Calculated properties

* FeGa6Al (space group P1): the learned potential PET-OMATPES, at its own relaxed structure and not DFT's mean atomic volume of the MLFF-optimized structure 17.10 A^3/atom, E_f (MLIP energies, MLIP-relaxed geometries) 0.001 eV/atom, MLIP energy above competing phases (MLIP-relaxed structures) 77 meV atom⁻¹
* Au3 La1 (space group #59): the learned potential PET-MAD, at its own relaxed structure and not DFT's mean atomic volume of the MLFF-optimized structure 22.60 A^3/atom, E_f (MLIP energies, MLIP-relaxed geometries) -0.699 eV/atom, MLIP energy above competing phases (MLIP-relaxed structures) 31 meV atom⁻¹
* Ba1 Pt5 Sr3 (space group #8): the learned potential PET-MAD, at its own relaxed structure and not DFT's mean atomic volume of the MLFF-optimized structure 25.93 A^3/atom, E_f (MLIP energies, MLIP-relaxed geometries) -0.816 eV/atom, MLIP energy above competing phases (MLIP-relaxed structures) 109 meV atom⁻¹
* Zr2Ta3Zn2 (space group Cmmm): the learned potential PET-MAD, at its own relaxed structure and not DFT's mean atomic volume of the MLFF-optimized structure 18.23 A^3/atom, E_f (MLIP energies, MLIP-relaxed geometries) -0.082 eV/atom, MLIP energy above competing phases (MLIP-relaxed structures) 111 meV atom⁻¹
* NaAgO2 (space group P21/c): the learned potential PET-MAD, at its own relaxed structure and not DFT's mean atomic volume of the MLFF-optimized structure 12.34 A^3/atom, E_f (MLIP energies, MLIP-relaxed geometries) -0.834 eV/atom, MLIP energy above competing phases (MLIP-relaxed structures) -85 meV atom⁻¹
* N6 Ta1 Ti2 V1 (space group #87): the learned potential PET-OMATPES, at its own relaxed structure and not DFT's mean atomic volume of the MLFF-optimized structure 10.95 A^3/atom, E_f (MLIP energies, MLIP-relaxed geometries) -1.219 eV/atom, MLIP energy above competing phases (MLIP-relaxed structures) 162 meV atom⁻¹
* Au1 O1 (space group #14): the learned potential PET-MAD, at its own relaxed structure and not DFT's mean atomic volume of the MLFF-optimized structure 14.79 A^3/atom, E_f (MLIP energies, MLIP-relaxed geometries) -0.095 eV/atom, MLIP energy above competing phases (MLIP-relaxed structures) 28 meV atom⁻¹
* Sb2 Zn3 (space group #36): the learned potential PET-MAD, at its own relaxed structure and not DFT's mean atomic volume of the MLFF-optimized structure 24.74 A^3/atom, E_f (MLIP energies, MLIP-relaxed geometries) -0.027 eV/atom, MLIP energy above competing phases (MLIP-relaxed structures) 40 meV atom⁻¹; vs measured: Sb2 Zn3 (phase not stated): formation enthalpy = -30.5 kJ/mol (298 K)
* Mo2O5 (space group Cmmm): the learned potential PET-MAD, at its own relaxed structure and not DFT's mean atomic volume of the MLFF-optimized structure 13.07 A^3/atom, E_f (MLIP energies, MLIP-relaxed geometries) -2.052 eV/atom, MLIP energy above competing phases (MLIP-relaxed structures) 50 meV atom⁻¹
* Cu2 Hf1 S3 (space group #36): the learned potential PET-MAD, at its own relaxed structure and not DFT's mean atomic volume of the MLFF-optimized structure 17.87 A^3/atom, E_f (MLIP energies, MLIP-relaxed geometries) -1.018 eV/atom, MLIP energy above competing phases (MLIP-relaxed structures) 16 meV atom⁻¹
* Ge1 N2 Sr1 (space group #33): the learned potential PET-MAD, at its own relaxed structure and not DFT's mean atomic volume of the MLFF-optimized structure 14.77 A^3/atom, E_f (MLIP energies, MLIP-relaxed geometries) -0.692 eV/atom, MLIP energy above competing phases (MLIP-relaxed structures) 51 meV atom⁻¹
* Ba3LaCuAs4 (space group P21/c): the learned potential PET-MAD, at its own relaxed structure and not DFT's mean atomic volume of the MLFF-optimized structure 30.94 A^3/atom, E_f (MLIP energies, MLIP-relaxed geometries) -1.088 eV/atom, MLIP energy above competing phases (MLIP-relaxed structures) 212 meV atom⁻¹
* monoclinic NO₂: the learned potential PET-MAD, at its own relaxed structure and not DFT's mean atomic volume of the MLFF-optimized structure 13.46 A^3/atom, E_f (MLIP energies, MLIP-relaxed geometries) -0.177 eV/atom, MLIP energy above competing phases (MLIP-relaxed structures) -52 meV atom⁻¹; vs measured: volume = 13.54 Å³/atom (228 K, diffraction)
* La1 S2 (space group #1): the learned potential PET-MAD, at its own relaxed structure and not DFT's mean atomic volume of the MLFF-optimized structure 25.45 A^3/atom, E_f (MLIP energies, MLIP-relaxed geometries) -1.998 eV/atom, MLIP energy above competing phases (MLIP-relaxed structures) 156 meV atom⁻¹; vs measured: La1 S2 (Pnma): volume = 22.93 Å³/atom (diffraction); La1 S2 (phase not stated): formation enthalpy = -656 kJ/mol (298 K)
* zinc-blende Sn₀.₅Si₀.₅: the learned potential PET-MAD, at its own relaxed structure and not DFT's mean atomic volume of the MLFF-optimized structure 27.38 A^3/atom, E_f (MLIP energies, MLIP-relaxed geometries) 0.162 eV/atom, MLIP energy above competing phases (MLIP-relaxed structures) 162 meV atom⁻¹
* Si4B5 (space group C2): the learned potential PET-MAD, at its own relaxed structure and not DFT's mean atomic volume of the MLFF-optimized structure 13.06 A^3/atom, E_f (MLIP energies, MLIP-relaxed geometries) 0.044 eV/atom, MLIP energy above competing phases (MLIP-relaxed structures) 75 meV atom⁻¹
* Ag3 Ga1 (space group #139): the learned potential PET-MAD, at its own relaxed structure and not DFT's mean atomic volume of the MLFF-optimized structure 17.02 A^3/atom, E_f (MLIP energies, MLIP-relaxed geometries) 0.023 eV/atom, MLIP energy above competing phases (MLIP-relaxed structures) 30 meV atom⁻¹
* Ca1 Sb2 Te4 (space group #6): the learned potential PET-MAD, at its own relaxed structure and not DFT's mean atomic volume of the MLFF-optimized structure 34.71 A^3/atom, E_f (MLIP energies, MLIP-relaxed geometries) -0.560 eV/atom, MLIP energy above competing phases (MLIP-relaxed structures) 106 meV atom⁻¹
* S3 Ta1 (space group #2): the learned potential PET-MAD, at its own relaxed structure and not DFT's mean atomic volume of the MLFF-optimized structure 19.66 A^3/atom, E_f (MLIP energies, MLIP-relaxed geometries) -0.885 eV/atom, MLIP energy above competing phases (MLIP-relaxed structures) 66 meV atom⁻¹; vs measured: S3 Ta1 (P21/m): volume = 18.56 Å³/atom (diffraction)
* ScAlSiO5 (space group C2/c): the learned potential PET-MAD, at its own relaxed structure and not DFT's mean atomic volume of the MLFF-optimized structure 10.97 A^3/atom, E_f (MLIP energies, MLIP-relaxed geometries) -3.360 eV/atom, MLIP energy above competing phases (MLIP-relaxed structures) 45 meV atom⁻¹
* C1 In1 Mg3 (space group #221): the learned potential PET-MAD, at its own relaxed structure and not DFT's mean atomic volume of the MLFF-optimized structure 17.98 A^3/atom, E_f (MLIP energies, MLIP-relaxed geometries) 0.109 eV/atom, MLIP energy above competing phases (MLIP-relaxed structures) 208 meV atom⁻¹
* Bi1 Se2 (space group #11): the learned potential PET-MAD, at its own relaxed structure and not DFT's mean atomic volume of the MLFF-optimized structure 29.55 A^3/atom, E_f (MLIP energies, MLIP-relaxed geometries) -0.254 eV/atom, MLIP energy above competing phases (MLIP-relaxed structures) 110 meV atom⁻¹
* Ba1 Fe2 N4 (space group #182): the learned potential PET-OMATPES, at its own relaxed structure and not DFT's mean atomic volume of the MLFF-optimized structure 14.80 A^3/atom, E_f (MLIP energies, MLIP-relaxed geometries) -0.169 eV/atom, MLIP energy above competing phases (MLIP-relaxed structures) 185 meV atom⁻¹
* Ag1 Ge1 (space group #51): the learned potential PET-MAD, at its own relaxed structure and not DFT's mean atomic volume of the MLFF-optimized structure 20.44 A^3/atom, E_f (MLIP energies, MLIP-relaxed geometries) 0.104 eV/atom, MLIP energy above competing phases (MLIP-relaxed structures) 104 meV atom⁻¹